1. Al8P3As5 (space group Cm), neutral As vacancy (site 1 of 5), 32-atom cell: PBE mean outward NN displacement Δr around the defect -0.197 Å, largest displacement magnitude among host-lattice atoms 0.471 Å
2. rhombohedral CSi3 (space group R3m), (11-20)-oriented surface, slab thickness = 3.4 Å: PBE electron affinity (EA) 4.2 eV
3. tetragonal TiAl (space group P4/nmm), (1 0 0)-oriented surface, slab thickness = 7.0 Å: r2SCAN N(E) within ~0.2 eV of EF 0.821 states/eV per atom
4. LiCuS (space group P63/mmc), (11-20) surface, 3.9 Å film: r2SCAN+D3(BJ) surface energy σ 0.8 J/m²
5. orthorhombic Ti3Nb2C2N3 (space group Imm2): r2SCAN calculated energy band gap 0.0 eV
6. monoclinic ordered In0.5Ga0.5As0.5Sb0.5 (space group Pm): PBEsol lattice parameter along the a axis 7.473 Å, cell parameter along the b axis 4.316 Å, lattice parameter c 10.57 Å, theoretical density 5.570 g/cc, nearest-neighbor distance averaged over all atoms 2.558 Å, interaxial angle β in the conventional cell 90.01 degrees
7. cubic CdSe (space group F-43m), (1 1 0)-oriented surface, slab thickness = 13.2 Å: PET-MAD-S 1.6 (machine-learned potential) surface energy σ 0.4 J/m²
8. trigonal BAs (space group P3m1): PW91 me* 0.34 m_e
9. HfSeS (space group P-3m1), Bi substituting for Hf (next to 6 Se), 1 in 12: PBE+D3(BJ) energy of substitution 4.1 eV
10. orthorhombic Mn2InB2 (space group Cmmm), (1 0 0)-oriented surface, slab thickness = 8.6 Å: PBE (remark: doubtful) N(E) within ~0.2 eV of EF 1.008 states/eV per atom
11. monoclinic ordered Si2.5Ge1.5C (space group Cm), (0 1 0)-oriented surface, slab thickness = 3.5 Å: PBEsol surface energy σ 0.8 J/m²
12. monoclinic Mg2ZnO3 (space group C2/m), (0 1 0)-oriented surface, slab thickness = 13.6 Å: PBE calculated energy band gap 1.6 eV
13. hexagonal Nb3S4 (space group P6_3/m), neutral interstitial C atom, supercell of 28 atoms, under niobium-rich conditions: PBE E_form 2.6 eV
14. triclinic ordered Hf0.25Zr0.25Ti0.5O2 (space group P1): PBEsol (remark: doubtful: the pseudopotential, basis or grid may have caused an error) theoretical density 6.328 g/cc, lattice parameter along the a axis 4.944 Å, cell parameter along the b axis 4.952 Å, lattice parameter c 5.323 Å, Hf–neighbour distance averaged over the 7 closest atoms 2.134 Å
15. orthorhombic ordered InAs0.6Sb0.4 (space group Imm2), (1 0 0)-oriented surface, slab thickness = 6.8 Å: LDA electron affinity (EA) 4.5 eV
16. Ti3C2Ge (space group P63/mmc), Nb substituting for Ti (6-fold site), 1 in 24: LDA N(E) within ~0.4 eV of EF 0.317 states/eV per atom
17. orthorhombic NbWMo (space group Fmm2): PBE N(E) within ~0.2 eV of EF 0.505 states/eV per atom, average vF 7.559 10⁵ m/s
18. orthorhombic CoFe (space group Cmmm), (1 0 0)-oriented surface, slab thickness = 9.9 Å: r2SCAN N(E) within ~0.2 eV of EF 0.540 states/eV per atom, spin polarization ratio near the Fermi energy -47.27 %, max. atomic spin moment ms 3.179 μ_B
19. rhombohedral ordered In0.6Ga0.4P0.4As0.6 (space group R3m), (11-20)-oriented surface, slab thickness = 8.4 Å: PBE+D3(BJ) (remark: doubtful: it includes the strain energy of another functional's geometry) surface energy σ 0.7 J/m²
20. monoclinic ordered Sn0.5Ge0.5 (space group C2/m), (1 0 0)-oriented surface, slab thickness = 10.7 Å: r2SCAN+rVV10 (remark: doubtful) N(E) within ~0.2 eV of EF 0.342 states/eV per atom
21. orthorhombic NbPt2 (space group Immm), (0 1 0)-oriented surface, slab thickness = 4.0 Å: PBEsol N(E) within ~0.2 eV of EF 0.741 states/eV per atom
22. monoclinic GaAl5P6 (space group Cm), neutral interstitial H atom, periodic cell with 36 atoms: SCAN calculated widest gap in the density of states around EF 1.536 eV, calculated energy separation between the highest filled and lowest empty states 0.000 eV
23. theta-Al2Cu, Cu-site Au, substituted fraction x = 1/8: LDA lattice parameter along the a axis 5.986 Å, lattice parameter c 4.851 Å, average bond length at the dopant site (10 nearest neighbors) 2.601 Å, ΔV/V (per-atom volumes) 2.552 %
24. wurtzite CuCl, (11-20)-oriented surface, slab thickness = 3.7 Å: PBE+D3(BJ) calculated lowest direct band-gap energy E_dir 1.673 eV; vs experimental value: bulk CuCl (F-43m): band gap 3.4 eV
25. tetragonal La5Y3O8H8 (space group P-4m2): vdW-DF-cx harmonic average of the effective mass of holes over crystal directions 0.839 m_e
26. AlInGa2Sb4 (space group Pm): PBE (remark: doubtful) elastic Debye temperature θD 225.7 K
27. Si2C (space group Fd-3m): PBE (remark: doubtful: it includes the strain energy of another functional's geometry) E_f 0.7 eV atom⁻¹
28. monoclinic ordered Sn0.25Ge0.5Si0.25O2 (space group C2/m), Sn-site Ga, substituted fraction x = 1/4: r2SCAN energy of substitution 0.8 eV
29. monoclinic KFeS2 (space group C2/c): SCAN max. atomic spin moment ms 3.299 μ_B; vs experimental value: ordered moment 2.43 μB (powder, for Fe, neutron diffraction)
30. YScIn2N4 (space group Cm): PBE harmonic average of the effective mass of holes over crystal directions 0.554 m_e
31. trigonal TaMoN2 (space group P-3m1), (10-10)-oriented surface, slab thickness = 7.5 Å: optB88-vdW N(E) within ~0.2 eV of EF 0.454 states/eV per atom
32. tetragonal ordered Hf0.5Zr0.5SiO4 (space group I-4m2), neutral interstitial H atom, periodic cell with 36 atoms: r2SCAN (remark: doubtful: differences from other cells or methods may come from unequal k-meshes, smearings or other settings) max. atomic spin moment ms 0.296 μ_B